Calculated properties

crystal & symmetry & case & lab value & method & remark & result \\
\hline
β-tungsten(VI) oxide & #60 & -1% biaxial strain in the (001) plane & unstrained WO3 (rhombic, Pbcn): density = 7.16 g/cm³ & HSE & - & lattice constant a 7.474 Å; length of lattice vector b 7.650 Å; unit-cell parameter c 7.683 Å; ρ$_{calc}$ 7.010 g/cc; average nearest-neighbor distance ⟨d$_{NN}$⟩ 1.777 Å; d$_{min}$(W–first shell) 1.762 Å \\
Al3 Ni1 Pd1 Pt1 Zr3 & #189 & - & - & MACE-MPA-0 (machine-learned potential) & - & enthalpy of formation -0.83 eV per atom \\
HgIn4As4Te & R3m & - & - & GGA-PBEsol & - & cell volume per atom 29.4 Å^3/atom \\
Cd1 Hg1 Mg1 S3 & #20 & - & - & r²SCAN+rVV10 & doubtful: it includes the strain energy of another functional's geometry & enthalpy of formation -0.90 eV per atom \\
Br3 Rb2 Tl1 & #71 & on the lattice of K2TlBr3 & - & r²SCAN & - & bulk modulus 24 GPa \\
Co1 Ta1 & #221 & - & - & HSE & not the ground state & enthalpy of formation -0.39 eV per atom \\
Ge5 S1 Se3 Te1 & #160 & at 2 GPa & - & GAM & - & computed band-gap energy 0.26 eV \\
3R-WS2 & R3m & +4.5% shear strain between [1-100] and [11-20] & WS2 (single-layer 2H, P63/mmc): hole mass = 0.45 m_e (monolayer, doped, 85 K, ARPES) & rev-vdW-DF2 & - & hole effective mass (harmonic mean over directions) 0.676 m_e; strain-induced change in total energy 10.69 meV per atom; σ$_{shear}$ 4.220 GPa \\
Au1 Se2 Sr1 & #12 & - & - & LC-ωPBE & - & computed band-gap energy 5.41 eV \\
Al2 N7 Sc3 Y2 & #160 & - & - & r²SCANh+SOC & - & computed band-gap energy 1.11 eV \\
K1 Li1 O4 Zn3 & #8 & - & - & HSE & - & computed band-gap energy 3.33 eV \\
MoTi3NiSi7 & Pmm2 & - & - & GGA-PBEsol & - & average DOS within approximately ±0.4 eV of the Fermi level 0.577 states/eV per atom \\
C$_5$H$_9$NO$_3$S & #1 & at 1.5 GPa & C5H9NO3S (P1) at ambient pressure: volume = 9.70 Å³/atom (298 K, diffraction) & PET-OMat-S+D3(BJ) (machine-learned potential) & - & cell volume per atom 8.4 Å^3/atom \\
Mg2 Se4 Sn1 & #227 & - & - & HSE & doubtful: it includes the strain energy of another functional's geometry & enthalpy of formation -0.93 eV per atom \\
Pt2Ti3Al5 & P4/mmm & - & - & MACE-MPA-0 (machine-learned potential) & - & polycrystalline shear modulus in the Voigt-Reuss-Hill approximation 65.92 GPa; Hill-averaged Young's modulus 172.3 GPa; second-order elastic constant C$_{11}$ 236.2 GPa; second-order elastic constant C$_{12}$ 80.08 GPa; second-order elastic constant C$_{13}$ 127.4 GPa; second-order elastic constant C$_{33}$ 196.3 GPa \\
Cu3 Ti2 & #139 & +1% biaxial strain in the (001) plane, other dimensions held & - & optB88-vdW & - & average DOS within approximately ±0.2 eV of the Fermi level 0.869 states/eV per atom; electron spin polarization in an energy window around E$_F$ -7.53 %; largest atomic spin magnetic moment 0.311 μ_B \\